## La-In-Ga compound La3In2Ga in #164, (10-10) slab, 14.1-Å-thick slab
DFT-HSE06 results
computed band gap: 0.00 eV

## indium gallium sulfide (InGaS2) in #15
DFT-r2SCAN results
volume: 24.8 Å³ per atom

## calcium copper oxide (CaCu3O4) in #65, Y on the Ca site (Y(Ca)), 1 of 4 replaced
DFT-PBEsol results
remark: doubtful
substitution energy: -1.84 eV

## Si6C in #119, Ge on the Si site (Ge(Si)) (site 4 of 7), 8.33% Ge-doped
GFN1-xTB (tight binding) results
density of states within about 0.4 eV of the Fermi level: 0.043 states/eV per atom

## Rb5CuO2Te in #123
SCAN results
computed band gap: 1.15 eV

## calcium ruthenium hydride (Ca2RuH6) in #225
DFT-HSE06 results
lattice constant a: 7.185 Å
density: 3.354 g/cm³
mean distance to the nearest neighbour: 1.889 Å
shortest distance between two atoms: 1.703 Å
lab value: a = 7.24 Å (fluorite-type metal lattice, X-ray powder diffraction), density = 3.32 g/cm³ (fluorite-type metal lattice)

## cesium tin mercury bromide (Cs2SnHgBr6) in #148, (11-20) slab, 12.0-Å-thick slab
mBEEF results
remark: doubtful: it includes the strain energy of another functional's geometry
surface energy: 0.08 J/m²

## Ba-Ir-Ni-Zn compound BaIrNiZn in #160
DFT-PBEsol results
elastic constant C13: 26.20 GPa
elastic constant C33: 111.6 GPa
elastic constant C44: 8.52 GPa
Poisson's ratio (Hill average): 0.353

## europium cobalt silicide (EuCo2Si2) in #139
DFT-HSE06 results
computed band gap: 0.00 eV
lab value: band gap = 0 eV (a metal, no gap)

## Mg-Ru-Pd-Sn compound Mg3RuPd2Sn3 in #189, (10-10) slab, 19.7-Å-thick slab
DFT-r2SCAN results
surface energy: 1.10 J/m²

## cesium gold sulfide (CsAuS) in #63, Sb on the S site (Sb(S)), 1 of 8 replaced
PBEsol+D3 results
computed widest gap near the Fermi level: 1.305 eV
computed gap between filled and empty levels: 0.230 eV

## BiSb2Te4 in #166, nanosheet, 1L
DFT-r2SCAN results
computed band gap: 0.00 eV

## Ti-Pt-Ga compound TiPt6Ga in #123, neutral Ga-on-Pt antisite defect (Ga(Pt)) (next to 2 Ga, 8 Pt and 2 Ti), 32-atom cell, μi = μi(pure element)
DFT-HSE06 results
remark: doubtful: it includes the strain energy of another functional's geometry
formation energy: -0.66 eV

## Pt3Cu2Al10 in C2/m, neutral Cu vacancy, 45-atom cell, from the pure elements
SOGGA results
remark: doubtful: it includes the strain energy of another functional's geometry
formation energy: 1.50 eV

## titanium gold carbide (Ti3AuC) in #221, Si on the C site (Si(C)), 1 of 8 replaced
DFT-r2SCAN results
density of states within about 0.4 eV of the Fermi level: 0.702 states/eV per atom

## lithium hexafluorostannate (Li2SnF6) in #136, (001) slab, 4.6-Å-thick slab
DFT-HSE06 results
ionization potential: 10.36 eV

## Ga3PAs2, film, in (010) orientation,, approximately 10 Å in thickness, {10-10}-oriented in the parent hexagonal frame, bismuth in place of the outermost arsenic
optB86b-vdW results
remark: doubtful
work function: 3.67 eV

## Ca2Au2PSb in P3m1, Bi substituting for Sb, 1 in 9
DFT-r2SCAN results
remark: doubtful
density of states within about 0.4 eV of the Fermi level: 0.213 states/eV per atom

## Mg-Mn compound Mg15Mn in #187, neutral Mg vacancy (V(Mg)) (site 2 of 5), 48-atom simulation cell, Mg-rich chemical potentials
DFT-r2SCAN results
remark: doubtful: it includes the strain energy of another functional's geometry
formation energy: 0.84 eV

## Cu4ZnSn in F-43m, Ga substituting for Sn, 1 in 4
SevenNet-l3i5 (machine-learned potential) results
substitution energy: 0.00 eV

## K2Pb2AsSb(11-20) slab in #156, 8.8-Å-thick slab
HISS results
ionization potential: 3.01 eV

## Mn-Fe-Os compound Mn10FeOs in #1
OFR2 results
remark: doubtful: it includes the strain energy of another functional's geometry
formation energy: 0.07 eV per atom

## K2H6PbO6 in #148, In on the Pb site (In(Pb)), 1 of 4 replaced
LMBJ results
net spin moment of the cell: 1 μB
largest spin moment on one atom: 0.170 μB

## wolframite-type nickel(II) molybdate, Pb on the Ni site (Pb(Ni)), 1 of 4 replaced
r²SCAN+rVV10 results
remark: not the ground state
computed widest gap near the Fermi level: 1.086 eV
computed gap between filled and empty levels: 1.086 eV
lab value: undoped NiMoO4 (P2/c): band gap = 1.7 eV (polycrystal, 295 K, optical reflectance edge)

## MgCd5STe5 in #156, neutral Cd vacancy (V(Cd)) (site 2 of 5), 36-site supercell
DFT-r2SCAN results
remark: doubtful
net spin moment of the cell: 0.222 μB
largest spin moment on one atom: 0.047 μB

## Ni-Al compound Ni5Al in #189, (10-10) slab, 3.7-Å-thick slab
r²SCAN+rVV10 results
work function: 4.30 eV

## L21 NbNi2Sn(110) slab, 6.5-Å-thick slab
DFT (LDA) results
work function: 4.89 eV

## ZrMoO4 in I41/amd, (110) surface, 7.0 Å film
DFT-r2SCAN results
remark: doubtful: two programs disagree under PBEsol
largest spin moment on one atom: 1.340 μB

## nickel aluminum boride (NiAl2B2) in #127
TASK results
density of states within about 0.4 eV of the Fermi level: 0.267 states/eV per atom

## molybdenum cobalt silicide (MoCoSi) in #216
DFT-PBEsol results
lowest optical phonon at the zone centre (negative if imaginary): 275.8 cm⁻¹

## lanthanum cobalt antimonide (LaCoSb2) in #129, (101) slab, 11.9-Å-thick slab
DFT-r2SCAN results
mean distance to the nearest neighbour: 2.761 Å
distance between the film's outermost nuclei: 11.35 Å
shortest distance between two atoms: 2.467 Å

## Sn8Te5S3 in #8
r²SCAN+rVV10 results
mean distance from S to its 3 nearest neighbours: 2.653 Å
mean distance from Te to its 3 nearest neighbours: 2.972 Å